First-principles data

GGA-PBEsol gives the (11-20) surface of As1 P1 (R3m) (5.4 Å slab) a specific surface energy of 0.65 J/m^2. PET-OMat-S (machine-learned potential) gives a neutral Ga monovacancy in Ga1 N2 Sc1 (R-3m) (28-atom cell, μ_i = μ_i(pure element)) a formation energy E_f of 4.96 eV. r²SCAN predicts that neutral Si on the C site (site 3 of 3) in C5 Si4 Sn1 (I-4m2) (50-atom cell, μ_i = μ_i(pure element)) has a formation energy E_f of 3.29 eV. DFT-LDA gives an atomically thin sheet of rhombohedral BiI3 (R-3) (thickness 1 layer) a theoretical VBM–CBM gap of 2.43 eV. In the lab, BiI3 (6-layer polytype, R-3) shows a band gap of 2.8 eV (film, 1 layer, scanning tunnelling spectroscopy). HSE06+D4 gives the (11-20) surface of As1 Bi1 Ga1 In1 (R3m) (6.6 Å slab) an EA of 4.21 eV. DFT-LDA predicts that neutral Mg on the Zn site in Mg1 O2 Zn1 (R-3m) (28-atom supercell under -1.5% (0001) biaxial strain ({111} of the parent cubic lattice)) has a theoretical maximum bandgap in the neighbourhood of the Fermi energy of 2.737 eV and a theoretical E_gap (HOMO-LUMO) of 2.737 eV. Experimentally, Mg1 O2 Zn1 (alloy, P63mc) has a band gap of 4.5 eV (film). GGA-PBEsol gives the (11-20) surface of TiCu (P-6m2) (4.0 Å film) an E_vac − E_F of 3.67 eV. GGA-PBEsol gives a neutral Si monovacancy in wurtzite SiC (48 atoms per supercell) an average nearest-neighbor outward relaxation at the defect site of 0.153 Å and a greatest distance moved by any host atom of 0.164 Å. GGA-PBEsol gives C2 N1 Nb2 Ta4 (P1) a calculated density of 12.98 g/cm3, a mean NN distance of 2.155 Å, a cell length a of 4.913 Å, a lattice parameter b of 5.334 Å, a c-axis length of 5.337 Å and a mean interatomic distance between nitrogen and its 6 nearest neighbouring atoms of 2.153 Å. PBE+D3(BJ) gives Mo1 Nb1 Te8 W2 (Pm) a V/N of 24.5 Å^3/atom. MACE-MPA-0+D3(BJ) (machine-learned potential) predicts that a neutral O monovacancy in Bi2 O2 Se1 (I4/mmm) (25-atom cell, μ_i = μ_i(pure element)) has a formation energy E_f of 3.36 eV. GGA-PBE predicts that Bi1 I2 Mn2 Sb1 Se4 (Cm) has a hole effective mass m_h* harmonically averaged over directions of 0.987 m_0 and a highest spin magnetic moment among all atomic sites of 4.165 μB. DFT-LDA predicts that a neutral As vacancy (next to 3 Al and 1 Ga) in Ga5AlN4As2 (P3m1) (36-atom cell, from the pure elements) (remark: doubtful: it includes the strain energy of another functional's geometry) has a formation energy E_f of -0.21 eV. r²SCAN gives a Mg-for-Ag substitution (site 3 of 3) in dyscrasite (Ag3Sb) (Pmm2) (substitution level 1/24) (remark: doubtful: it includes the strain energy of another functional's geometry) a substitutional energy of -0.66 eV. GGA-PBEsol predicts that the (11-20) surface of Ag1 Li2 (R3m) (5.9 Å slab) has a N(E) within ~0.2 eV of E_F of 0.337 states/eV per atom. r²SCAN predicts that the (11-20) surface of GaAl3O6 (R-3) (7.3 Å film) has a mean NN distance of 1.771 Å, a slab thickness d between the centres of the outermost atoms of 6.978 Å and a shortest nearest-neighbor distance of 1.683 Å.